DFT results

Al3 N4 Y1 (C2/m) was studied in MACE-MPA-0 (machine-learned potential), where its volume equals 11 Å³/atom. CdMgSSe (Pmm2) was studied in PBEsol, where its volume equals 26 Å³/atom. In the lab, TiSb2 (I4/mcm) shows a volume of 21.51 Å³/atom (293 K, diffraction). Within MACE-MPA-0 (machine-learned potential), TiSb2 (I4/mcm) is found to have a volume of 22 Å³/atom. Within PBEsol, Ge1 Si3 (P-4m2) is found to have a volume of 21 Å³/atom. Ge2SSe (Pmc21) was studied in rev-vdW-DF2, where its volume equals 22 Å³/atom. Ge1 O8 Si2 Sn1 (P2) was studied in rigid-ion Morse (force field) (remark: doubtful: it relaxed to a cell whose proportions differ from the given one's by over 8%), where its volume equals 10 Å³/atom. Ta3CN2 (R32) was studied in LDA, where its volume equals 11 Å³/atom. SbVSe4 (P2/m) was studied in PBE+D3(BJ), where its volume equals 22 Å³/atom. TiMoGeSi3 (C2) was studied in PBEsol, where its volume equals 14 Å³/atom. Within r2SCAN, SbPbAsO6 (P312) is found to have a volume of 14 Å³/atom. Experimentally, Bi2 Ca1 (Cmcm) has a volume of 30.82 Å³/atom (diffraction). Bi2 Ca1 (Cmcm) was studied in PET-MAD-S 1.6 (machine-learned potential), where its volume equals 31 Å³/atom. Measurements on PtSi (Pnma) find a volume of 14.79 Å³/atom (diffraction). Within PET-OMat-S (machine-learned potential), MnP-type PtSi is found to have a volume of 15 Å³/atom. O4 Si1 Sn1 (P21) was studied in PBE (remark: doubtful), where its volume equals 17 Å³/atom. Cu4 Li3 Na1 O4 (Imm2) was studied in r2SCAN, where its volume equals 12 Å³/atom. Al3 La2 O12 Sc1 Y2 (P-4) was studied in PBEsol, where its volume equals 11 Å³/atom. Measurements on Au1 Mg3 (P63/mmc) find a volume of 19.72 Å³/atom (diffraction). Au1 Mg3 (P63/mmc) was studied in PET-OMAD-S (machine-learned potential), where its volume equals 20 Å³/atom.